Simulation summary

crystal  symmetry  functional  volume [Å3/atom]  experimental value
CaMoO3  I4/mcm  vdW-DF2  12.7  CaMoO3 (Pnma): volume 11.84 Å³/atom (diffraction)